DFT results

Compound  Symmetry  System  Method  Volume per atom [Å³ per atom]  experiment
Nb3C  P21/m  -  DFT (r2SCAN)  15.1  -
Bi2CuCoO6  P21/m  -  r²SCAN+U+rVV10  12.9  -
YNiRuIrPdZn  Cm  -  DFT (r2SCAN)  15.3  -
SbS2  C2/m  -  r²SCAN+rVV10  23.9  -
TiCu3P2  Pmn21  -  r²SCAN+rVV10  13.2  -
RuWO4N  C2/c  -  r²SCAN+rVV10  10.9  -
Y3CrN5  Pnma  spin polarisation off  DFT (r2SCAN)  14.3  -
B22C7  P1  -  DFT (r2SCAN)  7.0  -
Sc2Te3  C2/c  no spin  r²SCAN+rVV10  29.7  Sc2Te3 (Fddd): volume 29.41 Å³/atom (298 K, diffraction)
MnC6S  Amm2  -  r²SCAN+rVV10  13.4  -
LaPtNbO6  P2_1/c  -  DFT (r2SCAN)  12.9  -
PrCd3O5  P-6m2  -  DFT (r2SCAN)  16.1  -